MS0 run on CdI2-type VBr2 (space group No. 164), isolated sheet, layer count 4 (remark: not the ground state) finished: maximum site-projected spin moment = 2.681 Bohr magnetons
DFT-PBEsol run on K3ReC4N4O2 (space group P-1), neutral O vacancy, 28-atom cell (remark: doubtful: the result may have an error that comes from the set-up or the analysis) finished: maximum site-projected spin moment = 0.401 Bohr magnetons
r2SCAN+rVV10 run on zinc-blende BeTe, Pd at the Be position, 1 out of 27 finished: maximum site-projected spin moment = 0.574 Bohr magnetons
SCAN run on AuInCr4S8 (space group F-43m) finished: maximum site-projected spin moment = 3.002 Bohr magnetons
LDA+U run on tetragonal KMnF3 (space group No. 140) (remark: not the ground state) finished: maximum site-projected spin moment = 4.548 Bohr magnetons [measured: KMnF3 (Pnma): ordered moment = 4.8 μB (for Mn, 10 K, neutron powder diffraction)]
PBEsol+SOC run on TiVMo2O10 (space group No. 75) finished: maximum site-projected spin moment = 0.825 Bohr magnetons, highest atom-resolved orbital moment m_L in absolute value = 0.036 Bohr magnetons
DFT-PBEsol run on NpNi2Ge2 (space group No. 139), (100) slab, 6.0 Å slab (remark: not the ground state) finished: maximum site-projected spin moment = 3.804 Bohr magnetons
r2SCAN+rVV10 run on Ba2NiF6 (space group No. 164) finished: maximum site-projected spin moment = 1.743 Bohr magnetons [measured: Ba2NiF6 (tetragonal, I4/mmm): ordered moment = 1.9 μB (for Ni, 4.2 K)]
rVV10 run on Hf2ZrCo3 (space group No. 123), (110) slab, 8.8 Å slab (remark: doubtful) finished: maximum site-projected spin moment = 0.387 Bohr magnetons
DFT (r2SCAN) run on Ag2Cu3F8 (space group No. 12), (110) slab, 5.1 Å slab finished: maximum site-projected spin moment = 0.763 Bohr magnetons
DFT-PBEsol run on Ag2MnCr2S6 (space group C2/m), (110) surface, 10.1 Å film finished: maximum site-projected spin moment = 2.985 Bohr magnetons
r2SCAN+rVV10 run on HfTa3Mn8 (space group No. 156) (remark: doubtful) finished: maximum site-projected spin moment = 2.669 Bohr magnetons
BEEF-vdW run on CdCoC2O6 (space group No. 148) finished: maximum site-projected spin moment = 2.640 Bohr magnetons
hybrid DFT (HSE06) run on YScO3 (space group Pnma), Nb substituting for Y, 25% Nb (remark: doubtful: two programs disagree under PBEsol) finished: maximum site-projected spin moment = 1.181 Bohr magnetons
DFT (r2SCAN) run on chalcopyrite AgAlS2, Re at the Ag position, 1 out of 8 (remark: doubtful: differences from other cells or methods may come from unequal k-meshes, smearings or other settings) finished: maximum site-projected spin moment = 1.075 Bohr magnetons
hybrid DFT (HSE06) run on ferberite (FeWO4) (space group No. 13), (001) slab, 9.8 Å slab finished: maximum site-projected spin moment = 3.568 Bohr magnetons
DFT-PBEsol run on KH4MnO2Cl3 (space group No. 2) finished: maximum site-projected spin moment = 4.272 Bohr magnetons
PBEsol+U run on Gd4Nb4PO15 (space group No. 1) finished: maximum site-projected spin moment = 6.883 Bohr magnetons
DFT-PBEsol run on CuSiO3 (space group No. 51) (remark: not the ground state) finished: maximum site-projected spin moment = 0.695 Bohr magnetons
BLYP run on namansilite (NaMnSi2O6), (110) slab, 12.6 Å slab finished: maximum site-projected spin moment = 3.610 Bohr magnetons
optB88-vdW run on InGaZnO4 (space group No. 160), Ir at the Ga position, 1 out of 4 (remark: doubtful: differences from other cells or methods may come from unequal k-meshes, smearings or other settings) finished: maximum site-projected spin moment = 1.367 Bohr magnetons
AM05 run on Cd11RuTe12 (space group No. 5) (remark: doubtful: the moment doesn't fit the electron count, so bands are partly filled on this k-mesh) finished: maximum site-projected spin moment = 1.177 Bohr magnetons
r2SCAN+D3(BJ)-ATM run on Y3MoO6 (space group No. 148) finished: maximum site-projected spin moment = 1.980 Bohr magnetons
DFT (r2SCAN) run on YCu2O4 (space group C2/c), As substituting for O, 1 in 16 finished: maximum site-projected spin moment = 0.621 Bohr magnetons
DFT (r2SCAN) run on hexagonal TbH3O3 (space group No. 176), (0001) slab, 8.8 Å slab finished: maximum site-projected spin moment = 5.948 Bohr magnetons
optB88-vdW run on elpasolite K2NaCuF6 finished: maximum site-projected spin moment = 1.052 Bohr magnetons
hybrid DFT (HSE06) run on Ba3FeSb2O6 (space group No. 164), (10-10) slab, 10.0 Å slab (remark: not the ground state) finished: maximum site-projected spin moment = 3.596 Bohr magnetons
DFT-PBEsol run on Fr4IrO4 (space group C2/m), neutral Fr vacancy (6-fold site), 36-atom cell (remark: not the ground state) finished: maximum site-projected spin moment = 1.167 Bohr magnetons
DFT (r2SCAN) run on YBiV2O8 (space group No. 119), H at the O position (site 2 of 2), x_H = 4.17% (remark: doubtful: differences from other cells or methods may come from unequal k-meshes, smearings or other settings) finished: maximum site-projected spin moment = 0.697 Bohr magnetons
r2SCAN+rVV10 run on double perovskite Ca2MnWO6 (remark: not the ground state) finished: maximum site-projected spin moment = 4.283 Bohr magnetons [measured: ordered moment = 4.91 μB (for Mn, 1.9 K, neutron powder diffraction)]
hybrid DFT (HSE06) run on CaFeGe2O6 (space group No. 15), (001) slab, 5.2 Å slab finished: maximum site-projected spin moment = 3.537 Bohr magnetons
AM05 run on Ba2Ag2SeTeF2 (space group No. 99), neutral antisite Ag on the Se sublattice, supercell size: 32 atoms finished: maximum site-projected spin moment = 0.165 Bohr magnetons